Within GGA-PBE, ScSnSe2I (space group I-4m2) (+3% uniaxial strain along [001]) is found to have an average volume per atom of 34.6 Å³/atom.
Within PET-MAD-S 1.6 (machine-learned potential), Lu₂ScCd₉ (space group No. 164) is found to have a Voigt–Reuss–Hill shear modulus of 23.19 GPa, a Young's modulus (Voigt–Reuss–Hill average) of 61.79 GPa, a stiffness matrix element C11 of 102.7 GPa, a stiffness matrix element C12 of 45.09 GPa, a stiffness matrix element C13 of 36.93 GPa and a stiffness matrix element C33 of 109.9 GPa.
Within GGA-PBEsol, TiTaNbN3 (space group Imm2) (+1.2% shear strain between [010] and [100]) is found to have a mean distance to the closest neighbouring atom of 2.133 Å, a shortest Ti–X distance (X in the first shell) of 2.085 Å and a distance from titanium to the furthest atom in its first coordination sphere of 2.164 Å.
Measurements on ThO2 (Fm-3m) find a volume of 14.57 Å³/atom (diffraction). Within r2SCAN+D3(BJ)-ATM, ThO2 (space group Fm-3m) is found to have an average volume per atom of 14.6 Å³/atom.
Within r²SCAN, Fe₂CoNi₅ (space group No. 47) ((100) biaxial strain, ε = -2.4%) is found to have a net spin moment of 1.40 μB per atom.
Within HSE, HfZr₃O₈ (space group No. 139) is found to have a calculated Eg^dir of 5.030 eV.
Within DFT-LDA, GaAl₃As₄ (space group No. 9) (remark: doubtful: it includes the strain energy of another functional's geometry) is found to have an E_form of -0.43 eV per atom.
Within GGA-PBEsol, tausonite (strontium titanium trioxide) (7.5 GPa) (remark: doubtful) is found to have a hole effective mass (harmonic mean over directions) of 1.078 m_e.
Al₂CS (space group No. 160) (uniaxial [11̄00] strain of +0.5%) was studied in HSE06@PBE, where its calculated E_gap equals 1.78 eV.
Heusler FeCo2In (space group Fm-3m) (+3% biaxial strain in the (001) plane, other dimensions held) was studied in GGA-PBE, where its calculated E_gap equals 0.00 eV.
Experiment gives unstrained FeAl (Pm-3m) an ordered moment of 0 μB (for Fe). FeAl (space group Pm-3m) (-1.2% biaxial strain in the (001) plane) was studied in DFT-LDA, where its density of states within about 0.2 eV of the Fermi energy equals 1.004 states/eV per atom, its average electron speed at the Fermi level equals 3.346 10⁵ m/s, its spin polarization near the Fermi level equals -72.11 %, its max. atomic spin moment ms equals 0.738 μ_B, its strain-induced change in total energy equals 3.086 meV atom⁻¹ and its mean in-plane normal stress in the tension-positive convention equals -3.717 GPa.
CaCd2ZnO4 (space group P3m1) was studied in GGA-PBEsol, where its calculated E_gap equals 0.40 eV.
Within PBE+D3(BJ), ScNbN₂I₂ (space group No. 187) (uniaxial [0001] strain of -0.5%) is found to have a unit-cell edge length a of 3.548 Å, a lattice parameter c of 10.63 Å, a ρ of 6.014 g/cm^3, a mean distance to the closest neighbouring atom of 2.277 Å, a shortest I–X distance (X in the first shell) of 2.848 Å and a distance from iodine to the furthest atom in its first coordination sphere of 2.848 Å.
Within rigid-ion Morse (force field), BaSrZr₂O₆ (space group No. 25) ((001) biaxial strain, ε = -0.75%) (remark: doubtful) is found to have an average volume per atom of 14.4 Å³/atom.
Measurements on Ni2In (ε, NiAs (B8) type, P63/mmc) at ambient pressure find a = 4.179, c = 5.131 Å (33.3 at.% In). B82 Ni₂In (10 GPa) was studied in GGA-PBE, where its unit-cell edge length a equals 4.235 Å, its lattice parameter c equals 5.135 Å, its ρ equals 9.671 g/cm^3, its mean distance to the closest neighbouring atom equals 2.486 Å and its mean bond length between the In site and its 11 nearest neighbours equals 2.640 Å.
Within GGA-PBEsol, MgRuO₃ (space group No. 148) (remark: doubtful: the average over energy may be far from the value at the Fermi level itself, and can even change the other way) is found to have a density of states within about 0.2 eV of the Fermi energy of 0.722 states/eV per atom.
Co₂Cu₃ (space group No. 166) ((0001) biaxial strain, ε = +0.5%) was studied in GGA-PBE, where its net spin moment equals 0.64 μB per atom.
IrCu (space group No. 187) (lattice fixed to that of CoCu) was studied in GGA-PBEsol, where its bulk resistivity × MFP, basal plane equals 5.023 10⁻¹⁶ Ω m² and its c-axis resistivity–mean free path product equals 6.434 10⁻¹⁶ Ω m².
In₂GaAlO₆ (space group No. 146) ((0001) biaxial strain, ε = +1.6%) was studied in PBEsol+D3(BJ), where its calculated Eg^dir equals 1.830 eV.
magnesium monosulfide (space group No. 186) was studied in HSE, where its calculated Eg^dir equals 4.559 eV.
K4PtNiH4 (space group P4/mmm) (-3% uniaxial strain along [110], other dimensions held) was studied in AM05 (remark: doubtful: the gap is so narrow that the bands may be crossed or inverted), where its calculated Eg^dir equals 0.114 eV.
Zr₂TiC (space group No. 194) ((0001) biaxial strain, ε = +0.8%) was studied in GGA-PBEsol, where its density of states within about 0.2 eV of the Fermi energy equals 0.629 states/eV per atom, its strain-induced change in total energy equals 1.899 meV atom⁻¹ and its mean in-plane normal stress in the tension-positive convention equals 2.375 GPa.
Within MACE-MPA-0 (machine-learned potential), Ti₄GeC₃ (space group No. 215) is found to have a wavenumber of the lowest-lying optical phonon at the Brillouin zone centre (negative if imaginary) of 97.80 cm-1.
Measurements on SiO2 (amorphous) find a Debye temperature of 494 K (from elastic constants, calculated from average sound velocity). SiO2 (space group C2221) was studied in GGA-PBE, where its θD from elastic constants equals 468.6 K.
A sheet of CaH2O2 was studied in HSE06@PBE, where its calculated E_gap equals 5.37 eV.
Within PW91, AuSn₂ (space group No. 225) is found to have a density of states within about 0.2 eV of the Fermi energy of 0.580 states/eV per atom.
In experiments on unstrained NaBr (Fm-3m), the band gap is 7.7 eV (single crystal). rock salt sodium bromide ((111) biaxial strain, ε = +0.75%) was studied in HSE, where its calculated E_gap equals 5.13 eV.
Within DFT-LDA, Al₄P₃ (space group No. 166) (lattice fixed to that of Sn₄P₃) (remark: doubtful) is found to have a density of states within about 0.2 eV of the Fermi energy of 0.401 states/eV per atom.
TiW (space group No. 65) ((001) biaxial strain, ε = -2%) was studied in DFT-LDA, where its density of states within about 0.2 eV of the Fermi energy equals 1.406 states/eV per atom and its average electron speed at the Fermi level equals 4.076 10⁵ m/s.
Within DFT-LDA, GeSiO₄ (space group No. 65) (lattice fixed to that of TiSiO₄) is found to have a calculated E_gap of 2.10 eV.
marcasite-type ruthenium diphosphide (space group No. 58) was studied in HSE, where its calculated Eg^dir equals 1.796 eV.
4H-SiC (space group P63mc) was studied in rev-vdW-DF2, where its energy difference ΔE with respect to the R3̄m phase equals -751.8 meV atom⁻¹.